First-principles data

Compound, Symmetry, Case, measured, Functional, Remark, Result
In₂Mg₂CaBa, P-3m1, -, -, PBEsol, -, formation energy -0.34 eV per atom
wurtz-kesterite ZnAg₂SiS₄, -, "+3% biaxial strain in (010), no Poisson relaxation", -, r2SCAN, without LO-TO splitting, highest zone-center phonon 494 cm⁻¹
Pt₂TiZrCa, I-4m2, -, -, HSE06, -, calculated band gap 0.00 eV
Mn₆N, P-31m, (0001) plane strained biaxially by +0.8%, -, HSE06, -, "density of states within about 0.2 eV of the Fermi level 0.607 states/eV per atom; energy relative to the unstrained cell 1.498 meV/atom; mean in-plane stress, positive in tension 3.471 GPa"
Cu2ZnSnS4, I-4, -, "a = 5.436 Å (tetragonal), density 4.6 g/cm³ (kesterite, X-ray density from cell and atomic weights, approximate)", r2SCAN, -, lattice constant a 5.414 Å; lattice constant c 10.82 Å; density 4.601 g/cm³; mean distance to the nearest neighbour 2.322 Å; shortest distance from S to its first shell of neighbours 2.299 Å; longest distance from S to its first shell of neighbours 2.439 Å
Al₃BN₂P₂, Pm, -, -, PET-OMat-S (machine-learned potential), -, lowest optical phonon at the zone centre (negative if imaginary) 130.3 cm⁻¹
SnAg₂MgS₄, P-42m, -, -, PBEsol, -, lowest optical phonon at the zone centre (negative if imaginary) 18.40 cm⁻¹
SnGeO4, I-4m2, at 15 GPa, -, PBEsol, -, lowest optical phonon at the zone centre (negative if imaginary) 167.8 cm⁻¹
α-cristobalite germania, P4₁2₁2, "uniaxial ε_[100] = +2.25%, ε⊥ = 0", "unstrained GeO2 (phase not stated): static permittivity 7.44 (in the basal plane, 298 K, infrared)", PBEsol, -, static dielectric constant 5.7
Zn₃Hg₂MgS₆, P3m1, -, -, HSE06, without LO-TO splitting, highest zone-center phonon 386 cm⁻¹
CdK₂Cl₂Br₂, I4/mmm, with the lattice vectors of Rb₂CdCl₂Br₂, -, HSE06, -, lowest optical phonon at the zone centre (negative if imaginary) 24.36 cm⁻¹
Ir₆WZr, P4/mmm, -, -, LDA, -, density of states within about 0.2 eV of the Fermi level 0.385 states/eV per atom
KAgH₂, R3m, -, -, PBEsol, -, formation energy 0.27 eV per atom
MoNbSeTe₃, P3m1, (0001) plane strained biaxially by -3%, -, r2SCAN, -, density of states within about 0.2 eV of the Fermi level 0.303 states/eV per atom; spin polarisation near the Fermi level -14.63 %; largest spin moment on one atom 0.508 μB
zinc-blende cadmium telluride, F-43m, uniaxially strained by +1.6% along [110], unstrained CdTe (F-43m): volume 34.01 Å³/atom (diffraction), MACE-MPA-0 (machine-learned potential), -, volume 37.0 Å³ per atom
RbRhS2, P-3m1, -, -, r²SCAN+D3(BJ)-ATM, without LO-TO splitting, highest zone-center phonon 330 cm⁻¹